Mg$_5$Sc$_3$ (space group #65) / PBEsol / atomic volume: 22.5 Å³/atom
CsPo (space group Pbam) / HSE06 / atomic volume: 49.2 Å³/atom
GdY$_3$Sc$_4$O$_{12}$ (space group #6) / r2SCAN / atomic volume: 12.3 Å³/atom
γ-TiAl (space group #123) / PBEsol / atomic volume: 15.8 Å³/atom
Ba$_2$PtNi$_3$ (space group #166), -1% uniaxial strain along [0001] / r2SCAN / atomic volume: 18.7 Å³/atom
Li$_2$MgGeTe$_4$ (space group #82) / PBEsol / atomic volume: 30.7 Å³/atom
TiZnAl (space group #194), -1% uniaxial strain along [1-100] / r2SCAN / atomic volume: 15.2 Å³/atom
Li$_6$PO$_5$Br (space group #216), +1.5% biaxial strain in the (001) plane / SevenNet-0 (machine-learned potential) / atomic volume: 11.6 Å³/atom
Sc$_5$Co$_4$Ga (space group #123) / vdW-DF2 / atomic volume: 16.9 Å³/atom
Mn4PAs3 (space group Pm), +1.2% uniaxial strain along [001] / MACE-MPA-0 (machine-learned potential) / atomic volume: 13.8 Å³/atom
Zr$_3$CP (space group #63) / r2SCAN+SOC / atomic volume: 16.7 Å³/atom
ZnSiO$_3$ ilmenite, +2.4% uniaxial strain along [0001] / r2SCAN / atomic volume: 9.2 Å³/atom; vs experimental value: unstrained ZnSiO3 (C2/c): volume = 11.05 Å³/atom (diffraction)
TaNbCo$_4$Mo$_2$ (space group #115), +0.5% biaxial strain in the (001) plane / PBEsol / atomic volume: 13.1 Å³/atom
Ta$_2$Co$_3$NiSi$_4$ (space group #115) / LDA (remark: doubtful) / atomic volume: 12.2 Å³/atom
Hf$_2$ScN (space group #194), +3% biaxial strain in the (10-10) plane / PBEsol / atomic volume: 17.9 Å³/atom
Ba$_3$CaSn$_2$O$_8$ (space group #164) / PBEsol / atomic volume: 17.5 Å³/atom